Computed values

[r2SCAN+rVV10] triclinic CuRbTe3 in P-1: shear modulus = 11 GPa, Young's modulus = 29 GPa
[DD-r2SCANH with spin-orbit coupling] gamma-Y2Si2O7: calculated band gap = 8.45 eV
[BEEF-vdW] TaW7 in Im-3m: net magnetic moment = 0.00 μB per atom
[r²SCAN] Rb2Bi4Se7 in P21/m, (001) surface: surface energy = 0.22 J/m²
[HSE] 2H-MoSe2 in P63/mmc: calculated least direct gap = 1.91 eV, calculated band gap with spin-orbit coupling = 1.39 eV [experimental value: smallest direct gap = 1.54 eV (spectroscopic ellipsometry), band gap = 1.11 eV]
[r2SCANh] monoclinic Cd11Hg12AgO24 in C2/m (remark: the magnetic order is undecided): largest atomic moment = 0.47 μB, magnetisation = 0.02 T
[r²SCAN] orthorhombic Nb2Ta3Ti in Cmmm: largest atomic moment = 0.67 μB, magnetisation = 0.00 T, size of the spin polarisation at Fermi level = 0.00 %, lead of parallel spins over the best other order = -12 meV per magnetic atom
[r²SCAN] CdSiF6 in R-3: bulk modulus = 27 GPa
[r2SCAN+rVV10] rock-salt YbO, (3 3 1) face: surface energy = 1.72 J/m²
[r²SCAN] Ta2Sb4O11 in P-1: bulk modulus = 57 GPa
[r²SCAN] monoclinic In2Si2O7 in C2/m, (1 1 0) face: semilocal electron affinity = 4.22 eV, semilocal ionisation energy = 7.84 eV
[r2SCAN+rVV10] Ge4TeSe3 in R3m, (11-20) surface: surface energy = 0.41 J/m²
[HSE] triclinic InAg16Y15Se32 in P1: net magnetic moment = 0.00 μB per atom
[r2SCAN+U] triclinic Sr3Ca4Co4GeP8O32 in P1: largest atomic moment = 2.58 μB, magnetisation = 0.00 T, lead of parallel spins over the best other order = -2 meV per magnetic atom
[r²SCAN] tetragonal In2AgAsS2 in I-4m2: formation energy = -0.49 eV per atom
[r²SCAN] cubic Co24Fe7Ge in Pm-3m: formation energy = 0.00 eV per atom
[r²SCAN] TaVW in Imma, dilute Cu solute: heat of solution of Cu = 1.35 eV, heat of solution of Cu at saturation = 1.35 eV, change of volume by one atom of Cu = -4.4 Å³, excess of the heat at saturation over that from the element = 0.00 eV
[r2SCANh] triclinic ordered W0.5Mo0.5O2 in P-1: formation energy = -2.10 eV per atom
[the study of a defect (r2SCAN+rVV10, against HSE06's band edges, with one trapped carrier's self-interaction removed)] tetragonal BeCd4Te5 in I-4, sodium atom occupying a beryllium lattice site (Na_Be): defect's formation energy in mid-gap, under the growth that favours it = 0.74 eV, defect's formation energy in mid-gap on its cheapest site, under the growth that favours it = 0.74 eV
[r²SCAN] RaPt5Si12 in C2/m: volume = 17.1 Å³ per atom
[r²SCAN] triclinic BaSc2Se4O12 in P-1: volume = 15.9 Å³ per atom
[HSE] KPr2AgS4 in Cmcm (remark: 4f levels left out): calculated least direct gap = 2.21 eV
[RPBE] hexagonal Fe2Ge in P-62m, (10-11) face: adsorption energy of H by RPBE = -0.443 eV
[r²SCAN] orthorhombic Ga4Fe5Mn in Pmmm: formation energy = -0.06 eV per atom